First-principles data

Compound & Space group & System & Functional & Result & lab value \\
\hline
CuFeSe2 & P-42m & - & BLYP & volume 23.6 Å³/atom & CuFeSe2 (P-42c): volume = 21.12 Å³/atom (diffraction) \\
NH$_4$Cl phase III & - & - & AM05 & bulk elastic modulus 23 GPa & NH4Cl (solid, Pm-3m): bulk modulus = 19.7 GPa \\
inverse spinel MgIn$_2$S$_4$ & Imma & - & BEEF-vdW & orientation-averaged shear modulus G 25.7 GPa; tensile modulus (isotropic) 67.8 GPa; isotropic Poisson ratio ν 0.320 & - \\
cesium silver indium chloride double perovskite & - & lattice parameters and atomic positions from r2SCAN+rVV10 & r²SCAN+rVV10 with independent particles and HSE06's gap, where absorption reaches 1 per μm & computed optical energy gap 3.12 eV & - \\
orthorhombic LaPt & Cmcm & - & vdW-DF3-opt2 & a 3.951 Å; b 11.091 Å; unit-cell edge length c 4.541 Å & a = 3.974, b = 11.037, c = 4.558 Å (on the paper's own axes) \\
211 MAX phase V$_2$AlC & - & - & rVV10 & volume 12.1 Å³/atom & - \\
triclinic K$_2$Mo$_2$O$_7$ & P$\bar{1}$ & - & DFT-PBEsol & low-frequency dielectric constant 11.9 & static permittivity = 9.8 (ceramic, 298 K, microwave frequency, 94.1% dense, cold sintered at 120 C) \\
Bi2Ga4O9 & Pbam & - & vdW-DF3-opt2 & formation energy -1.79 eV/atom & - \\